- Ba2InTaS6 (space group P21/c, No. 14): DFT (r2SCAN) static dielectric constant 160.6
- Pb3Bi2Te6 (space group R-3m): r2SCAN+rVV10 lowest optical vibration 21 cm⁻¹, highest vibration at Γ, with the longitudinal shift 138 cm⁻¹
- LiBO2 (space group Pbcm): hybrid DFT (HSE06) theoretical least direct gap 7.82 eV; vs expt.: LiBO2 (P21/c): optical gap = 7.56 eV (vacuum-UV transmission cutoff)
- WAl (space group P4/nmm, No. 129): DFT (r2SCAN) root-mean-square Fermi velocity 5.59 10⁵ m/s, plasma frequency along a 5.18 eV, plasma frequency along b 5.18 eV, plasma frequency along c 2.99 eV
- Ga2TiO5 (space group Pnma): DFT (r2SCAN) (remark: without LO-TO splitting) highest zone-center phonon frequency 803 cm-1
- LaO(O2) (space group Pmmn): hybrid DFT (HSE06) theoretical band gap 0.53 eV
- LaMg2NbN4 (space group I-42m): r2SCAN with independent particles and HSE06's gap, at 589 nm birefringence at 589 nm, if that lies below the direct gap 0.062, refractive index at 589 nm, if that lies below the direct gap 2.61
- Cu2Be5SiO8 (space group P2/m): r2SCAN+U net magnetic moment 0.00 μB/atom
- Na2Pt (space group Pn-3m, No. 224): hybrid DFT (HSE06) theoretical least direct gap 1.69 eV, theoretical band gap with spin-orbit coupling 1.29 eV
- trisodium arsenide (space group Fm-3m, No. 225), temperature: 600, bands: hse06, doping: 21: Boltzmann transport at a constant relaxation time (r2SCAN's bands fitted to HSE06's, without spin-orbit coupling) peak power factor with electrons at 600 K for 10 fs 3.1 μW/(cm K²), peak power factor with electrons at 600 K for 10 fs along the best axis 3.1 μW/(cm K²), ratio of the best axis's peak power factor with electrons at 600 K to the worst axis's at that doping 1.0, Seebeck coefficient with 10²¹ holes per cm³ at 600 K from the bands alone 174 μV/K, conductivity mass with 10²¹ holes per cm³ at 600 K 1.09 mₑ, complexity factor with 10²¹ holes per cm³ at 600 K 6.5
- MoAlB MAB phase (space group Cmcm): DFT (r2SCAN) net magnetic moment 0.00 μB/atom
- LaB (space group Cmcm): r2SCAN+rVV10 shear modulus 20 GPa, Young's modulus 52 GPa
- DyCdGa (space group P-62m): DFT (r2SCAN) formation energy -0.61 eV/atom
- 211 MAX phase Hf2AlC: DFT (PBEsol) density 10.10 g/cm³, energy above competing phases 7 meV/atom, states at Fermi level 0.27 per eV per atom; vs expt.: density = 9.94 g/cm³ (theoretical density from lattice parameters)
- YCuO3 (space group Pnma, No. 62): r2SCAN+U with the gap of HSE06, with independent particles film's extinction coefficient k at 365 nm 1.43, film's refractive index n at 365 nm 2.59
- LaNiBi (space group F-43m, No. 216): hybrid DFT (HSE06) theoretical band gap 0.55 eV